| Formula | Space group | System | Functional | Remark | Result | observed |
|---|---|---|---|---|---|---|
| ordered Ge0.75Si0.25 | P-6m2, hexagonal | uniaxially strained by -1.5% along [0001] | r2SCAN | - | lowest optical phonon frequency at Γ (imaginary shown as negative) 49.79 cm⁻¹ | - |
| ordered BiSbSe0.5Te2.5 | Cm, monoclinic | uniaxially strained by +1.5% along [010] | vdW-DF-C09 | doubtful: the gap is so narrow that the bands may be crossed or inverted | calculated direct band gap 0.106 eV | - |
| Ba2NiO6V | P4/mmm, tetragonal | - | LDA | doubtful | mean atomic volume 11.5 Å³/atom | - |
| Co2Au | I4/mmm | - | PBE | - | longitudinal wave velocity of the polycrystalline aggregate 4.344 km/s; polycrystalline transverse sound velocity 2.125 km/s; θ_D from the mean sound velocity 299.0 K | - |
| N2TaW | P3m1, trigonal | uniaxially strained by -1% along [0001] | r2SCAN | - | mean atomic volume 12.5 Å³/atom | - |
| CNNb2 | R-3m, rhombohedral | biaxially strained by -0.75% in the (0001) plane | PBEsol | doubtful | strain-induced change in total energy 2.027 meV per atom | - |
| Co7Si8Zr | Pmmm, orthorhombic | - | PBEsol | - | ρ 6.572 g cm⁻³; mean nearest-neighbor separation 2.365 Å; a-axis lattice constant 3.736 Å; length of lattice vector b 6.243 Å; lattice constant c 7.891 Å; mean distance between the cobalt site and the 12 closest atoms 2.536 Å | - |
| AuCuSn2 | Imm2, orthorhombic | uniaxially strained by -1.5% along [010] | PBEsol | - | N(E) within ~0.2 eV of E_F 0.307 states/eV per atom; strain-induced change in total energy 2.182 meV per atom; stress along the uniaxial loading direction (positive for tension) -2.210 GPa | - |
| MgMnSc2 | Pmm2 | at 8 GPa | MACE-MPA-0 (machine-learned potential) | - | mean atomic volume 18.2 Å³/atom | - |
| KSrWNbO6 | F-43m | - | TPSS | doubtful: it includes the strain energy of another functional's geometry | formation energy -2.47 eV atom⁻¹ | - |
| AuInSb2 | P-4m2, tetragonal | - | LDA | - | N(E) within ~0.2 eV of E_F 0.572 states/eV per atom; Fermi velocity averaged over the Fermi surface 6.136 10⁵ m/s; elastic stiffness constant C11 70.44 GPa; elastic stiffness constant C12 49.43 GPa; elastic stiffness constant C13 53.80 GPa; elastic stiffness constant C33 48.36 GPa | - |
| Al12Hf3Sc | P4mm, tetragonal | uniaxially strained by -3% along [001] | PBEsol | - | N(E) within ~0.4 eV of E_F 0.311 states/eV per atom | - |
| potassium lutetium sulfide (KLuS2) | R-3m, rhombohedral | - | PBEsol | - | electron band mass 0.49 mₑ | - |
| CdO4Pb3 | - | freestanding sheet | PBEsol | - | electron band mass 0.68 mₑ | - |
| SnPbS2 | R-3m | - | HSEsol | doubtful: it includes the strain energy of another functional's geometry | energy per atom referenced to the P4/mmm atomic arrangement 6.248 meV per atom | - |
| L12 TiZn3 | - | - | PBE | without LO-TO splitting | top zone-centre optical mode 249 cm⁻¹ | - |
| ordered Sn0.75Si0.25O2 | C2/m, monoclinic | - | PBE | - | direction-averaged hole mass m_h (harmonic mean) 1.539 mₑ | - |
| PbSrSn2O6 | P-6m2 | - | PBEsol | - | formation energy -1.61 eV atom⁻¹ | - |
| WMo2 | P-3m1 | +2.4% uniaxial strain along [0001] | PBEsol | - | lowest optical phonon frequency at Γ (imaginary shown as negative) 182.0 cm⁻¹ | - |
| Te4Se5 | P1 | P1 order with 67% unlike pairs | PBEsol | - | formation energy 0.00 eV atom⁻¹ | - |
| Ga2NAs | P3m1 | - | revTPSS | - | mean atomic volume 16.7 Å³/atom | - |
| S4SnSr2 | Ama2, orthorhombic | - | PBE | - | mean atomic volume 27.7 Å³/atom | volume = 26.61 Å³/atom (diffraction) |
| CoMnNi3Pd3 | P-4m2, tetragonal | - | SevenNet-l3i5 (machine-learned potential) | - | bulk modulus B 178 GPa | - |
| Fe2Co3Ni3 | P-4m2 | +0.5% biaxial strain in the (001) plane | PET-OMat-S (machine-learned potential) | - | mean atomic volume 11.0 Å³/atom | - |
| ordered Mg0.5Zn0.5Se | R-3m, rhombohedral | +2% strain along [0001], no Poisson relaxation | PBE | - | lowest optical phonon frequency at Γ (imaginary shown as negative) 26.74 cm⁻¹ | - |
| ordered Sn0.5Ge0.5Se | - | freestanding sheet | PBE | - | a-axis lattice constant 4.106 Å; length of lattice vector b 4.434 Å; mean nearest-neighbor separation 2.625 Å; thickness between the outermost atoms 2.691 Å; minimum first-shell coordination distance d_min of Ge 2.548 Å; longest center-to-vertex distance in the Ge coordination polyhedron 2.686 Å | - |
| F3N3Sc4 | C2, monoclinic | uniaxially strained by -2% along [100] | PBE | - | electron band mass 2.05 mₑ | - |
| FePb2S6Sr | I-42m, tetragonal | - | SevenNet-l3i5 (machine-learned potential) | without LO-TO splitting | top zone-centre optical mode 535 cm⁻¹ | - |
| Li2MoO4Zr | P-6m2, hexagonal | biaxially strained by -1.5% in the (0001) plane | PBEsol | - | mean atomic volume 9.6 Å³/atom | - |
| RhRu7 | Amm2, orthorhombic | - | MACE-MPA-0 (machine-learned potential) | - | formation energy 0.00 eV atom⁻¹ | - |
| MgZnO2 | R3m | -4.5% biaxial strain in the (0001) plane, other dimensions held | PBE | - | strain-induced change in total energy 51.06 meV per atom; avg. in-plane stress (+ = tension) -15.82 GPa | - |
| ordered Hf0.25Zr0.25Ti0.5Se2 | Cmm2, orthorhombic | - | SevenNet-0+D3(BJ) (machine-learned potential) | without LO-TO splitting | top zone-centre optical mode 255 cm⁻¹ | - |